First-principles data

Compound	Symmetry	Case	Theory	Remark	Result	experiment
tantalum disulfide	-	nanosheet, +2.4% uniaxial strain in its plane, at right angles to a shortest lattice vector, other dimensions held	DFT-PBEsol	-	E$_{vac}$ − E$_{F}$ 5.99 eV	-
cubic Laves phase uranium dialuminide	-	-	DFT-r2SCAN	-	density of states N(E) averaged over approximately E$_{F}$ ± 0.2 eV 1.368 states/eV per atom; spin polarization near the Fermi level 57.22 %; maximum atom-resolved spin moment 2.535 μ_B	-
Ce$_{2}$CoGe	P2$_{1}$/m	-	MACE-MPA-0 (machine-learned potential)	without LO-TO splitting	highest phonon wavenumber at q = 0 (without LO–TO splitting) 162 cm-1	-
NbInF$_{3}$	Pm$\bar{3}$m	-	SCAN	-	E$_{f}$ -1.80 eV atom⁻¹	-
ordered PbSr$_{0.5}$Ca$_{0.5}$Se$_{2}$	P2/m	-	PET-MAD-S 1.6 (machine-learned potential)	-	V/N 29.2 Å^3/atom	-
MnPtFe$_{6}$	P$\bar{6}$m2	-	MACE-MPA-0 (machine-learned potential)	-	bulk modulus B$_{0}$ 116 GPa	-
CaSe2	C2/c	-	DFT-HSE06	-	theoretical minimum vertical band gap 1.195 eV	-
GdYIn$_{2}$Al$_{4}$	P4/mmm	-	DFT-PBEsol	-	bulk modulus B$_{0}$ 72 GPa	-
B$_{5}$P$_{2}$NSb$_{2}$	R3m	-	PET-OMat-S (machine-learned potential)	-	E$_{f}$ 0.31 eV atom⁻¹	-
GdLu5N6	C2/m	-	DFT-PBEsol	-	average nearest-neighbor distance at the 6-coordinate Gd site 2.406 Å	-
Rh$_{3}$Co$_{13}$	Cmm2	-2% biaxial strain in the (010) plane	DFT-PBEsol	-	density of states N(E) averaged over approximately E$_{F}$ ± 0.4 eV 1.174 states/eV per atom; spin polarization near the Fermi level -20.70 %; maximum atom-resolved spin moment 1.654 μ_B; ⟨σ$_{∥}$⟩ (tension positive) -10.96 GPa	-
NiIr$_{3}$Ga$_{4}$	Im$\bar{3}$m	-	DFT-r2SCAN	-	density 14.00 g/cc; mean nearest-neighbour (NN) spacing 2.602 Å; a 6.008 Å; average nearest-neighbor distance at the 8-coordinate Ni site 2.602 Å	-
TiCu$_{2}$Al	Pm$\bar{3}$m	-	EAM (force field)	-	maximum phonon frequency at Γ (simulation cell) 291.0 cm-1; energy per atom referenced to the Fm$\bar{3}$m atomic arrangement -15.83 meV/atom	-
Pt$_{5}$Cu	P$\bar{6}$2m	-	DFT-HSE06	-	density of states N(E) averaged over approximately E$_{F}$ ± 0.2 eV 1.193 states/eV per atom; elastic constant C$_{11}$ 254.5 GPa; elastic constant C$_{12}$ 312.7 GPa; elastic constant C$_{13}$ 194.0 GPa; elastic constant C$_{33}$ 299.7 GPa; elastic constant C$_{44}$ 27.98 GPa	-
W$_{5}$Mo$_{7}$	P2/m	+2% biaxial strain in the (001) plane	DFT (LDA)	-	reflectivity at 589 nm 60.56 %; refractive index at a wavelength of 193 nm 0.816; absorption index k at 193 nm 3.079	-
La$_{3}$Tl$_{4}$Sn$_{2}$	C2/m	-	DFT-PBEsol	-	V/N 29.4 Å^3/atom	-
Sr$_{5}$CaO$_{6}$	C2/m	-3% biaxial strain in the (010) plane	DFT-PBEsol	-	theoretical minimum vertical band gap 3.129 eV	-
CoAl$_{2}$SO$_{8}$	Cmmm	-0.8% biaxial strain in the (001) plane	DFT-HSE06	-	V/N 8.2 Å^3/atom	-
SrHg2InBi	C2/m	+1% biaxial strain in the (010) plane	DFT-HSE06	doubtful	density of states N(E) averaged over approximately E$_{F}$ ± 0.2 eV 0.137 states/eV per atom	-
Tl$_{2}$GeI$_{4}$	I4/mmm	-	HLE17	-	directional harmonic mean hole mass ⟨1/m$_{h}$*⟩⁻¹ 0.153 m_e	-
ordered Hf$_{0.25}$Zr$_{0.75}$O$_{2}$	I$\bar{4}$2m	+1.5% biaxial strain in the (100) plane	DFT-r2SCAN	-	V/N 11.5 Å^3/atom	-
ScGeIO$_{6}$	P312	on the lattice of ScPbIO6	DFT-PBEsol	doubtful: two programs disagree under PBEsol	median optical transition energy 5.584 eV	-
TiRh$_{4}$Zn$_{2}$Ge	P4/mmm	+2% biaxial strain in the (001) plane, other dimensions held	DFT-r2SCAN	-	mean nearest-neighbour (NN) spacing 2.627 Å; distance from titanium to the closest atom in its first coordination shell 2.664 Å; maximum distance from Ti to its first-shell neighbors 2.664 Å	-
Rh$_{6}$SnPb	Cm	-	DFT-HSE06	doubtful: it includes the strain energy of another functional's geometry	energy per atom referenced to the Cmmm atomic arrangement -2.357 meV/atom	-
MnCoGe	P6$_{3}$/mmc	-	PBEsol+DMFT	-	maximum long-time d-shell magnetic moment in the paramagnetic phase 2.748 μ_B; largest instantaneous d-shell magnetic moment 3.092 μ_B	-
BaRhO6Cl	P312	-	MACE-MPA-0 (machine-learned potential)	-	V/N 15.0 Å^3/atom	-
Zr$_{3}$Ge	Pm$\bar{3}$n	-	DFT-PBEsol	-	ν$_{VRH}$ 0.326; polycrystalline longitudinal elastic wave velocity v$_{l}$ 4.906 km s⁻¹; v$_{t}$ (polycrystal) 2.492 km s⁻¹; Debye temperature derived from elastic moduli 307.4 K	-
TaV$_{2}$C$_{2}$	Immm	-	rVV10	-	theoretical energy band gap 0.00 eV	-
Li$_{2}$Ba$_{2}$PBi	P$\bar{6}$m2	-	DFT (LDA)	-	directional harmonic mean hole mass ⟨1/m$_{h}$*⟩⁻¹ 0.240 m_e	-
Ag$_{9}$Pd	P4/m	-	DFT-r2SCAN	-	V/N 17.0 Å^3/atom	-
Ni$_{2}$RhAl$_{4}$	R$\bar{3}$m	-	DFT-HSE06	-	density of states N(E) averaged over approximately E$_{F}$ ± 0.2 eV 0.175 states/eV per atom	-
L12 MnPt3	Pm-3m	-	revTPSS	-	V/N 14.6 Å^3/atom	volume = 14.83 Å³/atom (diffraction)